First-principles data

The neutral nitrogen vacancy (next to 4 Al and 2 Ga) in cubic ordered Al0.75Ga0.25N (space group Pm-3m) (32-atom simulation cell) was studied in PBEsol, where its mean outward shift of the defect site's first shell of neighbours equals 0.004 Å and its largest shift of a host atom equals 0.151 Å.
Within HSEsol, the neutral nitrogen vacancy (site 1 of 4) in alpha-silicon nitride (28-atom simulation cell) is found to have a calculated widest gap near the Fermi level of 1.808 eV, a calculated gap between filled and empty levels of 1.302 eV, a net spin moment of the cell of 1 μB and a largest spin moment on one atom of 0.223 μB. In the lab, undoped Si3N4 (P31c) shows an optical gap of 5.6 eV (powder, diffuse reflectance edge).
monoclinic AlCu3In2O6(100) surface (space group C2/m) (21.1-Å-thick slab) was studied in SCAN (remark: doubtful: it includes the strain energy of another functional's geometry), where its surface energy equals 2.00 J/m².
A neutral H interstitial in RbZn4As3 (space group P4/mmm) (32-atom cell) was studied in PBEsol, where its largest shift of a host atom equals 0.742 Å.
Within LDA, cubic ordered Ca0.75Sr0.25 (space group Pm-3m) is found to have a volume of 39.6 Å³ per atom.
The neutral oxygen interstitial in WZ indium phosphide (36-atom simulation cell) was studied in HSE06@PBE, where its calculated widest gap near the Fermi level equals 1.336 eV and its calculated gap between filled and empty levels equals 1.336 eV. In experiments on InP (P63mc), the band gap is 1.42 eV (nanostructure, 300 K, photoluminescence).
cubic ordered Ga0.5Al0.5Ni (space group Fm-3m) was studied in PBE, where its lattice constant a equals 5.811 Å.
A (110) film of SrTe (about 9 Å thick, with Pb for the outermost Sr) was studied in HSE06, where its calculated band gap equals 1.22 eV.
A neutral Sn-on-S antisite (next to 3 Sn) in HfSn3S8 (space group R-3m) (24-atom cell) was studied in r2SCAN, where its calculated gap between filled and empty levels equals 0.000 eV.
tetragonal PSnSr(100) surface (space group P4/nmm) (10.8-Å-thick slab) was studied in r2SCAN (remark: doubtful: it includes the strain energy of another functional's geometry), where its surface energy equals 0.74 J/m².
Within PBE0@PBE, the (0001) facet of low quartz (silica) (10.9-Å-thick slab) is found to have a calculated smallest direct gap of 6.517 eV. As measured, bulk SiO2 (P42/mnm) has an optical gap of 8.75 eV (single crystal, 290 K, optical absorption threshold).
Within PBE0@PBE, orthorhombic AlIn2P2Sb(100) surface (space group Imm2) (10.5-Å-thick slab) is found to have an electron affinity of 3.67 eV.
cubic BiLi4Mg3 (space group Im-3m) was studied in RPBE, where its volume equals 21.3 Å³ per atom.
Within LDA, hexagonal NbTi3Zr2 (space group P-6m2) (remark: doubtful: it includes the strain energy of another functional's geometry) is found to have an energy of mixing from ZrTi2 and ZrNb2 in the P-6m2 structure of 16.47 meV/atom.
Within PBEsol, a neutral N interstitial in BC2N (space group P2221) (under -0.8% of biaxial strain in the (010) plane, 64-atom cell, from the pure elements) is found to have a formation energy of 7.60 eV.
Oxygen-site nitrogen (2-fold site) in orthorhombic titanium dioxide (space group Pnma) (on 1 of 16 sublattice sites) was studied in WC (remark: doubtful: it includes the strain energy of another functional's geometry), where its substitution energy equals 5.02 eV.